{"formula": "SiC", "sg": "Imm2", "case": "at 5 GPa", "xc": "PET-MAD-S 1.6 (machine-learned potential)", "volume [Å³ per atom]": 10.5, "experimental value": "SiC (24-layer polytype, R3m) at ambient pressure: volume = 10.37 Å³/atom (diffraction)"}
{"formula": "AuInNi2", "sg": "P4/mmm, no. 123", "xc": "PBEsol+DMFT", "largest lasting moment of a d shell in the paramagnet [μB]": 0.089, "largest instantaneous moment of a d shell [μB]": 0.976, "mass enhancement of the quasiparticles": 1.474}
{"formula": "NbRu2Ta2W", "sg": "Cmmm, no. 65", "xc": "MACE-MPA-0 (machine-learned potential)", "remark": "without LO-TO splitting", "highest zone-center phonon frequency [cm⁻¹]": 203}
{"formula": "KNO2", "sg": "Imm2", "xc": "Hartree-Fock", "volume [Å³ per atom]": 19.9, "experimental value": "KNO2 (Cm): volume = 18.41 Å³/atom (diffraction)"}
{"formula": "BaIr", "sg": "R-3m, no. 166", "case": "P = 2 GPa", "xc": "HSE06", "volume [Å³ per atom]": 33.4}
{"formula": "Nb2InC MAX phase", "sg": "P63/mmc", "xc": "r2SCAN", "lowest optical phonon at the zone centre (negative if imaginary) [cm⁻¹]": 67.63}
{"formula": "Au2GaMgZn", "sg": "P3m1, no. 156", "xc": "PET-MAD-S 1.6 (machine-learned potential)", "formation energy [eV per atom]": -0.34}
{"formula": "Sr2CuAl", "sg": "R3m", "xc": "HSE06", "lowest optical phonon at the zone centre (negative if imaginary) [cm⁻¹]": 68.45}
{"formula": "BeHgMgS3", "sg": "Imm2, no. 44", "xc": "LDA", "mean electronic relative permittivity": 6.172, "long-wavelength refractive index (mean over directions)": 2.484}
{"formula": "B2Ru", "sg": "Pmmn, no. 59", "xc": "HISS", "calculated band gap [eV]": 0.00, "experimental value": "band gap = 0 eV (orthorhombic layered, puckered boron honeycomb, metallic, no gap)"}
{"formula": "ordered In0.25Ga0.25Al0.5P", "sg": "P-4m2, no. 115", "xc": "PBEsol", "formation energy [eV per atom]": -0.42}
{"formula": "SrNiH6", "sg": "R-3m", "xc": "HSE06", "calculated smallest direct gap [eV]": 3.571}
{"formula": "La3Sb2S", "sg": "P-3m1", "xc": "MACE-MPA-0 (machine-learned potential)", "elastic constant C44 [GPa]": 46.96, "Poisson's ratio (Hill average)": 0.266, "longitudinal speed of sound in a polycrystal [km/s]": 3.996, "transverse speed of sound in a polycrystal [km/s]": 2.258, "elastic Debye temperature [K]": 236.2}
{"formula": "Li2SOH2", "sg": "Pmn21", "xc": "HSE06", "energy of mixing from LiOH and LiSH in the Ama2 structure [meV/atom]": 31.48}
{"formula": "S2TeZn3", "sg": "I2_12_12_1, no. 24", "xc": "r2SCAN", "remark": "without LO-TO splitting", "highest zone-center phonon frequency [cm⁻¹]": 323}
{"formula": "AlNbO4", "sg": "Pnc2, no. 30", "xc": "PBEsol", "volume [Å³ per atom]": 10.1}